Computed values

Calculations on Ga<sub>7</sub>N<sub>3</sub>Sb<sub>3</sub>As (P1) with HSE06 yield an average volume per atom of 19 Å3/atom.
With PET-OMat-S (machine-learned potential), we obtain for SrRuO3 (Imma) an average volume per atom of 12 Å3/atom. Experimentally, SrRuO3 (Pnma) has a volume of 12.08 Å³/atom (diffraction).
Calculations on AuPd<sub>4</sub> (I4/mmm) with r2SCAN+SOC yield an average volume per atom of 16 Å3/atom.
Calculations on SrSnV<sub>2</sub>O<sub>8</sub> (P-3m1) with PBEsol yield an average volume per atom of 15 Å3/atom.
With HISS, we obtain for Pd<sub>3</sub>Ge (Pm-3m) an average volume per atom of 15 Å3/atom.
Calculations on BNbO<sub>4</sub> (F-43m) with MACE-MPA-0 (machine-learned potential) yield an average volume per atom of 19 Å3/atom. In the lab, BNbO4 (I41/amd) shows a volume of 8.81 Å³/atom (diffraction).
With r2SCAN+SOC, we obtain for ScAgIn (Pm) an average volume per atom of 21 Å3/atom.
With PBEsol, we obtain for AuGeSiP<sub>3</sub> (Cm) an average volume per atom of 20 Å3/atom.
Calculations on CdZn<sub>5</sub>S<sub>5</sub>Se (P3m1) with Stillinger-Weber (force field) yield an average volume per atom of 21 Å3/atom.
Calculations on Ta<sub>2</sub>VNi (P4/mmm) with HSE06 yield an average volume per atom of 15 Å3/atom.
Calculations on TiNi3 (Fmmm) with HSE06 yield an average volume per atom of 11 Å3/atom. In experiments on TiNi3 (P63/mmc), the volume is 11.67 Å³/atom (diffraction).
Calculations on Pd<sub>4</sub>Cu (I4/mmm) with AM05 yield an average volume per atom of 14 Å3/atom.